DFT results

We ran r2SCAN on CsBSe$_3$ in P2$_1$/c and found that its CB to CB+1 separation ΔE at the CBM k-point is 0.11 eV, its minimum energy spacing between the highest and second-highest valence bands near the band edge is 0.07 eV, its m$_h$* along the lightest direction is 1.39 m0, its effective hole mass m$_h$* along the direction of largest mass is 2.18 m0, its splitting between the spin-up and spin-down valence band maxima is 0.00 eV and its vertical energy spacing from the valence band edge to the next band below is 0.24 eV.
When Pt$_3$CaP in P4/nmm is calculated with r2SCAN, the bulk modulus B$_0$ is 154 GPa.
We ran band alignment in G0W0 (on r²SCAN's bands) on the (110) zinc silicate-II surface (remark: about 1.3 eV less on a face of like energy) and found that its E$_{vac}$ − E$_{VBM}$ at the G0W0 level is 9.83 eV and its EA (G0W0, most stable surface) is 4.10 eV.
When Cu2GeTeS2 in Cmc21 is calculated with r2SCAN, the bulk modulus B$_0$ is 70 GPa.
We ran r2SCAN on CuBe2InS4 in I-42m and found that its computed lowest direct bandgap is 2.06 eV.
We ran HSE06 on SrSmAlO4 in I4mm (remark: 4f levels left out) and found that its computed lowest direct bandgap is 5.20 eV and its computed band-gap energy (incl. SOC) is 4.91 eV.
When Ga$_4$TeSe$_3$ in P6$_3$mc is calculated with r²SCAN+rVV10, the computed band gap E$_g$ is 1.1 eV.
When Sc$_7$BiAg$_8$Cs$_{16}$Br$_{48}$ in Fm-3m is calculated with HSEsol, the crystallographic density D$_x$ is 4.67 g cm⁻³ and the decomposition energy (negative if stable) is 4 meV/atom.
We ran r2SCAN on B2 CoHf and found that its crystallographic density D$_x$ is 12.39 g cm⁻³, its cohesive energy (E$_{coh}$) is 5.96 eV per atom and its DOS at the Fermi level is 0.38 per eV per atom.
When InBi$_3$Te$_4$ in Pm is calculated with r²SCAN+rVV10, the crystallographic density D$_x$ is 7.67 g cm⁻³, the decomposition energy (negative if stable) is 29 meV/atom, the cohesive energy (E$_{coh}$) is 2.79 eV per atom and the DOS at the Fermi level is 0.15 per eV per atom.
When LiGeBO4 in I-4 is calculated with r2SCAN, the bulk modulus B$_0$ is 98 GPa.
When Ni$_2$B (dinickel boride) in I4/mcm is calculated with PBEsol, the crystallographic density D$_x$ is 8.36 g cm⁻³, the decomposition energy (negative if stable) is -25 meV/atom and the DOS at the Fermi level is 0.60 per eV per atom. When it is measured, the density is 7.9 g/cm³ (298 K).
When Al substituting for Be in Be$_2$GeSiAs$_4$ in I-4 is calculated with a hydrogen-like model (on r²SCAN's band mass) (remark: a hydrogen-like estimate), the deepest defect energy level above the VBM or below the CBM, whichever is closer (DFT-HSE06) is 0.03 eV and the HSE06 aluminum donor ionization energy is 0.03 eV.
When NiZr$_4$P in P4/mcc is calculated with r2SCAN, the bulk modulus B$_0$ is 131 GPa.
We ran r2SCAN on ZnGeAsP in I2$_1$2$_1$2$_1$ and found that its net magnetic moment μ is 0.0 μ_B/atom.
When the (001) NiLi$_2$OF$_2$ surface in P4/nmm is calculated with HSE06, as a correction to r²SCAN+rVV10, the ionization potential from the HSE06 hybrid functional is 5.09 eV and the depth of the HSE06 conduction band edge below the vacuum level at the most stable surface is 0.37 eV.
When Mo$_3$Ti$_3$B$_4$ in Amm2 is calculated with r2SCAN, the formation energy per atom is -0.7 eV per atom.
We ran r2SCAN on the (210) RhTaGe surface in Pnma and found that its work function φ is 4.6 eV.
We ran r²SCAN+rVV10 on NaSr3NbO6 in R-3c and found that its crystallographic density D$_x$ is 4.99 g cm⁻³, its decomposition energy (negative if stable) is -39 meV/atom and its cohesive energy (E$_{coh}$) is 5.84 eV per atom.
When MgAl2C2 in P-3m1 is calculated with r2SCAN, the computed lowest direct bandgap is 1.69 eV.
When Zr$_3$MgN in Pm-3m is calculated with r2SCAN, the γ (most stable face and termination) is 1.31 J/m^2 and the electron work function for the energetically most favorable surface orientation and termination is 2.90 eV.
When Ru$_3$FeBa$_{12}$O$_{28}$ in P1 is calculated with r2SCAN, the computed band gap E$_g$ is 0.0 eV.
We ran r²SCAN+rVV10 on SrTi(PO4)2 in C2/c and found that its volume per atom is 13 Å^3/atom. When it is measured, the volume is 12.90 Å³/atom (293 K, diffraction).
When In$_{15}$Sc$_{16}$LuO$_{48}$ in R3 is calculated with r²SCANh, the computed band-gap energy (incl. SOC) is 4.84 eV, the crystallographic density D$_x$ is 5.78 g cm⁻³ and the decomposition energy (negative if stable) is 37 meV/atom.